Bi2O2Te (I4/mmm): calculated and measured properties

Lattice constant a: calculated: HSE06 hybrid DFT 3.968 Å; DFT (PBEsol) 3.968 Å; DFT-LDA 3.942 Å; DFT (PBE) 4.021 Å; r2SCAN meta-GGA 3.992 Å | expt.: 3.98 Å (tetragonal layered)
Lattice constant c: calculated: r2SCAN meta-GGA 12.79 Å; HSE06 hybrid DFT 12.75 Å; DFT (PBEsol) 12.62 Å; DFT-LDA 12.52 Å; DFT (PBE) 12.89 Å | expt.: 12.7 Å (tetragonal layered)